First-principles data

| Compound | Space group | System | Theory | Remark | Result | experiment |
|---|---|---|---|---|---|---|
| SnSb2Te4 | R-3m | - | rev-vdW-DF2 | - | volume 32.6 Å³/atom | volume = 31.94 Å³/atom (diffraction) |
| delafossite PdCoO2 | R-3m | - | PBEsol | doubtful | density of states within about 0.2 eV of the Fermi level 0.164 states/eV per atom | - |
| AuCd | P-6m2 | (11-20)-oriented surface, 10.6 Å film | PBEsol | - | work function 4.41 eV | - |
| RuNiAl6 | P-6m2 | - | PET-OMat-S (machine-learned potential) | - | bulk modulus 125 GPa | - |
| SnZnSeTe | R3m | (11-20)-oriented surface, 6.1 Å film | PBE | - | ionization energy 4.76 eV | - |
| Si2CO2 | I-4m2 | - | revPBE+D3(BJ) | - | formation energy -1.56 eV/atom | - |
| NaCl-type barium sulfide | - | (110)-oriented surface, 9.1 Å film | PBE+D3(BJ) | - | ionization energy 3.92 eV | BaS (cubic, Fm-3m): ionisation energy = 4.9 eV (298 K, photoelectric threshold) |
| ZrNiGe2 | Pmn21 | (100) surface, 5.9 Å film | PBE | - | mean distance to the nearest neighbour 2.527 Å; distance between the film's outermost nuclei 4.408 Å; shortest distance between two atoms 2.346 Å | - |
| Cu2WP2Cl2 | - | sheet | PBEsol | doubtful | electron affinity 3.64 eV | - |
| AuZnGa | P31m | In substituting for Au (next to 6 Ga and 3 Zn), 1 in 9 | r2SCAN | - | density of states within about 0.4 eV of the Fermi level 0.296 states/eV per atom | - |
| SiTiN2 | R-3m | Mn substituting for Ti, 1 in 7 | optB88-vdW | doubtful: it includes the strain energy of another functional's geometry | substitution energy 2.50 eV | - |
| rock-salt tantalum carbide | Fm-3m | (110)-oriented surface, 4.7 Å film | PBEsol | doubtful: the k-mesh, or the interpolation on it, may be too coarse | density of states within about 0.2 eV of the Fermi level 0.674 states/eV per atom | - |
| M'-yttrium tantalate | - | (010)-oriented surface, 16.3 Å film | LDA | - | calculated band gap 3.98 eV | YTaO4 (P2/c): optical gap = 5.1 eV (at an unstated temperature, from absorption and luminescence, on a powder) |
| α-cristobalite silica | P4_12_12 | (001)-oriented surface, 7.0 Å film | PBEsol | - | ionization energy 8.07 eV | SiO2 (amorphous): ionisation energy = 9.4 eV |
| VNbSe4 | P-6m2 | neutral Nb vacancy, 24-atom cell | PBE | - | density of states within about 0.4 eV of the Fermi level 0.506 states/eV per atom; spin polarisation near the Fermi level -13.83 %; net spin moment of the cell 3.221 μB; largest spin moment on one atom 1.072 μB | - |
| Na4TeSeO6 | P3 | - | PBEsol | - | formation energy -1.43 eV/atom | - |
| SnGe | P-3m1 | neutral Ge vacancy (next to 1 Ge and 3 Sn), 32-atom cell, Ge-rich | SevenNet-0 (machine-learned potential) | - | formation energy 0.73 eV | - |
| tin nitride | I4_1/amd | indium at the tin position (InSn) (6-fold site), 1 in 12 | RPBE | - | net spin moment of the cell 0.938 μB; largest spin moment on one atom 0.112 μB | - |
| Cs6Cl5Br | Cmmm | neutral chlorine vacancy defect (VCl) (site 2 of 3), 24-atom cell, from the pure elements | PBE+D3(BJ) | doubtful: it includes the strain energy of another functional's geometry | formation energy 4.70 eV | - |
| HfSeTe | P3m1 | 2D sheet, 1 layer | LDA+SOC | - | work function 4.98 eV | - |
| tin disulfide | Pbcn | - | MACE-MPA-0+D3(BJ) (machine-learned potential) | - | formation energy -0.37 eV/atom | SnS2 (P-3m1): formation enthalpy = -167 kJ/mol (298 K) |
| BaFe2S4 | P63 | Zn substituting for Fe, 1 in 8 | PBEsol | - | largest spin moment on one atom 2.788 μB | - |
| Mg3Sn | P63/mmc | (0001) surface, 10.3 Å film | r2SCAN | - | mean distance to the nearest neighbour 3.101 Å; distance between the film's outermost nuclei 7.797 Å; shortest distance between two atoms 3.095 Å | - |
| CoNiAl2 | Pmma | - | PBE | doubtful: it includes the strain energy of another functional's geometry | formation energy -0.60 eV/atom | - |